[HSE06] Ga2TeSe (space group P-3m1): theoretical band gap = 1.1 eV; vs experiment: GaTe0.5Se0.5 (alloy, monoclinic, C2/m): band gap = 1.8 eV (nanostructure, photoluminescence)
[PBE0@PBE] tetragonal BaSrO2 (space group P4/mmm): theoretical smallest direct gap = 4.476 eV